Calculated properties

## rock-salt CoO
RPBE results
remark: in its own antiferromagnetic order
magnetic moment per atom: 0.00 μB/atom

## AlB2-type CrB2
HSE06+D3 results
magnetic moment per atom: 0.75 μB/atom

## double perovskite Ba2NiWO6
DFT-PBEsol results
remark: in its own antiferromagnetic order
magnetic moment per atom: 0.00 μB/atom

## Pt
rVV10 results
magnetic moment per atom: 0.00 μB/atom

## trigonal Mn4Nb2O9 (#165)
HSE06+D3 results
remark: D3 may have made this false; in its own antiferromagnetic order
magnetic moment per atom: 0.00 μB/atom

## cubic EuOs4Sb12 (#204)
HSE06+D3 results
remark: in its own antiferromagnetic order
magnetic moment per atom: 0.00 μB/atom
measured: saturation moment per atom 0.353 μB (filled skutterudite, single crystal, printed per Eu)

## MgZn2-type ScFe2
DFT-r2SCAN results
magnetic moment per atom: 1.14 μB/atom
measured: net moment 0.967 μB/atom (at 4.2 K, by magnetometry)

## perovskite GdScO3
vdW-DF3-opt2 results
remark: in its own antiferromagnetic order
magnetic moment per atom: 0.00 μB/atom

## 9R-BaRuO3
r2SCAN+D4 results
magnetic moment per atom: 0.13 μB/atom
measured: BaRuO3 (3C cubic perovskite, Pm-3m): saturation moment per atom 0.16 μB

## spinel CdCr2O4 (#227)
optB88-vdW results
remark: in its own antiferromagnetic order
magnetic moment per atom: 0.00 μB/atom

## orthorhombic CrOCl (#59)
vdW-DF3-opt2 results
remark: in its own antiferromagnetic order
magnetic moment per atom: 0.00 μB/atom

## pyrite-type MnSe2
r2SCAN+rVV10 results
remark: in its own antiferromagnetic order
magnetic moment per atom: 0.00 μB/atom
measured: MnSe2 (P-3m1): saturation moment per atom 1.3 μB (monolayer, film, approximate, MBE-grown on GaSe-seeded GaAs)

## monoclinic Gd(NO3)(OH)2 (#4)
LAK results
magnetic moment per atom: 0.78 μB/atom

## TiBr2 (P-3m1)
r2SCAN+rVV10 results
remark: in its own antiferromagnetic order
magnetic moment per atom: 0.00 μB/atom

## tetragonal LaNiO2 (#123)
vdW-DF3-opt2 results
remark: in its own antiferromagnetic order
magnetic moment per atom: 0.00 μB/atom

## monoclinic CuMnO2
DFT-r2SCAN results
remark: in its own antiferromagnetic order
magnetic moment per atom: 0.00 μB/atom

## theta-Fe3C
DFT-r2SCAN results
magnetic moment per atom: 1.75 μB/atom
measured: saturation moment per atom 1.2 μB (cementite, 291 K, average per Fe atom at 18 C)

## Zr3Al (Pm-3m)
vdW-DF3-opt2 results
magnetic moment per atom: 0.00 μB/atom

## α-MnSO4
HSE06+D3 results
remark: D3 may have made this false; in its own antiferromagnetic order
magnetic moment per atom: 0.00 μB/atom

## orthorhombic YGa (#63)
DFT-HSE06 results
magnetic moment per atom: 0.09 μB/atom

## cubic Ba2CoWO6 (#225)
r2SCANh results
magnetic moment per atom: 0.30 μB/atom
measured: saturation moment per atom 0.21 μB (in a saturating field, 1.6 K, pulsed-field magnetization)

## hcp Co (P63/mmc)
DFT-HSE06 results
magnetic moment per atom: 2.15 μB/atom
measured: saturation moment per atom 1.72 μB (bulk)

## double perovskite Ba2GdNbO6 (#87)
DFT-HSE06 results
magnetic moment per atom: 0.70 μB/atom

## hcp Tm (#194)
rVV10 results
remark: 4f moments left out
magnetic moment per atom: 0.00 μB/atom
measured: saturation moment per atom 7.14 μB (extrapolated to 0 K)